| compound | symmetry | case | observed | theory | remark | result |
|---|---|---|---|---|---|---|
| Ti2VTeSe4 | No. 2 | - | - | r²SCAN+rVV10 | the magnetic order is undecided | total magnetic moment per atom 0.0 μB per atom |
| La2ScAs | No. 139 | - | - | r²SCAN | - | mass per unit volume 5.59 g/cm3; energy of cohesion 4.56 eV atom⁻¹; electronic DOS g(EF) 0.921 per eV per atom |
| AlPO4 | I-4 | - | AlPO4 (phase not stated): optical gap = 8.1 eV | HSE | - | computed energy gap 7.8 eV |
| Ba2SiSb6 | P21/m | - | - | r²SCAN | - | E_f -0.5 eV atom⁻¹ |
| Co3Ni4Pt | No. 123 | - | - | r²SCAN | - | mean atomic volume 11 A^3/atom |
| IrMo3Te5 | No. 2 | - | - | r²SCAN+rVV10 | - | E_f -0.2 eV atom⁻¹ |
| Li2Fe3Pd3Al8 | Pm-3m | - | - | GGA-PBEsol | - | total magnetic moment per atom 0.0 μB per atom |
| Li2RhO3 | No. 12 | bands: r2scan, kelvin: 600 | - | r²SCAN+DMFT on the frontier bands at 600 K, paramagnetic | - | long-time local moment mz (frontier-band DMFT, PM phase) 1 μB |
| Zn3InAlN4 | Pc | - | - | r²SCAN | - | mean atomic volume 12 A^3/atom |
| Remeika phase Ca3Rh4Sn13(110) | - | - | - | r²SCAN | - | work function 4.2 eV |
| Cu3MnTc4O12 | No. 204 | - | - | r²SCAN+U+rVV10 | - | largest atomic magnetic moment 4.61 μB; magnetic polarization J 0.00 T; min(E_non-FM) − EFM -4.5 meV per magnetic atom |
| rock-salt ZnO | Fm-3m | - | ZnO (P63mc): highest zone-centre phonon = 551.7 cm⁻¹ (single crystal, 10 K, inelastic neutron scattering) | r²SCAN, harmonic | - | lowest Γ-point optical phonon frequency (r2SCAN, negative if imaginary) 240 cm⁻¹; highest Γ-point phonon frequency without LO-TO splitting (r2SCAN) 240 cm⁻¹; r2SCAN frequency of the softest cell-doubling mode (imaginary shown as negative) 134 cm⁻¹; largest-magnitude imaginary frequency in the r2SCAN phonon spectrum (shown as negative, 0 if none) 0 cm⁻¹; maximum phonon frequency (r2SCAN) 544 cm⁻¹; r²SCAN mean phonon frequency 269 cm⁻¹ |
| Mg2Pd6Ag | No. 136 | - | - | r²SCAN | - | E_f -0.4 eV atom⁻¹ |
| CuFe2O4 | No. 12 | - | CuFe2O4 (I41/amd): saturation magnetisation = 0.17 T (298 K, slow-cooled) | r²SCAN+U | - | largest atomic magnetic moment 3.65 μB; magnetic polarization J 0.00 T; min(E_non-FM) − EFM -186 meV per magnetic atom |
| Ga3S4 | No. 156 | treated as non-magnetic | - | r²SCAN+rVV10 | - | E_f -0.8 eV atom⁻¹ |
| Cs3RbAu4 | No. 194 | - | - | r²SCAN | - | total magnetic moment per atom 0.0 μB per atom |